DFT results

KLaTi2O6 (space group Fm-3m) by MACE-MPA-0 (machine-learned potential) => shear modulus (Hill average) 105.6 GPa, Young's modulus (Hill average) 265.4 GPa, energy relative to the Amm2 structure 54.83 meV/atom, Poisson's ratio (Hill average) 0.257, longitudinal speed of sound in a polycrystal 7.971 km/s, transverse speed of sound in a polycrystal 4.559 km/s
LiNbCl6 (space group R-3), ε_[0001] = -2.4%, uniaxial by GW (G0W0 from PBE) => calculated smallest direct gap 3.823 eV
Ti4NbN5 (space group C2/m) by PET-OMAD-S (machine-learned potential) (remark: without LO-TO splitting) => top optical phonon 604 cm⁻¹
ordered In0.75Ga0.25Te0.25Se0.75 (space group P3m1), (0001) biaxial strain, ε = -2.4% by PBE+D3(BJ) => lattice constant a 3.932 Å, lattice constant c 33.93 Å, density 5.692 g/cm³, mean distance to the nearest neighbour 2.633 Å, shortest distance from Te to its first shell of neighbours 2.776 Å, longest distance from Te to its first shell of neighbours 2.777 Å
Ga2PAs (space group P3m1), on the lattice of In2PAs by GFN1-xTB (tight binding) => elastic constant C44 23.49 GPa, Poisson's ratio (Hill average) 0.142, longitudinal speed of sound in a polycrystal 4.093 km/s, transverse speed of sound in a polycrystal 2.644 km/s, elastic Debye temperature 287.1 K
Cu3Au-type TaIr3, (001) biaxial strain, ε = +0.75% by PBEsol (remark: without LO-TO splitting) => top optical phonon 176 cm⁻¹
TiSi2O6 (space group C2), +1% (100) biaxial strain, out-of-plane dimension fixed by MACE-MPA-0 (machine-learned potential) => energy relative to the unstrained cell 0.747 meV/atom, mean in-plane stress, positive in tension 0.763 GPa
Mg2Zn3O5 (space group Imm2) by mBJ => calculated smallest direct gap 3.345 eV [expt.: Zn0.6Mg0.4O (alloy, wurtzite, P63mc): optical gap = 4.35 eV (film, 298 K, approximate, excitonic absorption edge, barrier layers, optical transmittance)]
W3NbS4Te4 (space group Pm) by r2SCAN+D3(BJ) => shortest distance from Nb to its first shell of neighbours 2.411 Å, longest distance from Nb to its first shell of neighbours 2.411 Å
Pt5HgP (space group P4/mmm), (001) biaxial strain, ε = +2.4% by SevenNet-l3i5 (machine-learned potential) => energy relative to the unstrained cell 14.12 meV/atom, mean in-plane stress, positive in tension 5.513 GPa
Si (space group Ia-3) by GFN1-xTB (tight binding) => volume 20.2 Å³ per atom [expt.: volume = 18.26 Å³/atom (diffraction)]
HfMoCN (space group P3m1), (0001) biaxial strain, ε = -3% by PBEsol => volume 10.4 Å³ per atom
Cs2LaYZn2Te6 (space group C2/m) by PBE => hole mass (harmonic mean over directions) 0.423 m_e
MgI2, two-dimensional (2D) nanosheet, ε_yy = +1.6%, other strain components zero, y in-plane and ⊥ shortest lattice vector by PBEsol (remark: doubtful; without LO-TO splitting) => top optical phonon 286 cm⁻¹
Ge8SSe7 (space group Cm), -0.75% uniaxial strain along [010] by rev-vdW-DF2 => mean electron mass 0.24 electron masses
Li2AgNbO4 (space group P-6m2), under 8 GPa pressure by PBE => volume 12.0 Å³ per atom